DFT results

| compound | space group | theory | volume [A^3/atom] | measured |
|---|---|---|---|---|
| D019 Ir$_3$W | - | MACE-MPA-0 (machine-learned potential) | 14.7 | volume 14.35 Å³/atom (diffraction) |
| Ge7C | P-43m | GFN1-xTB (tight binding) | 21.3 | - |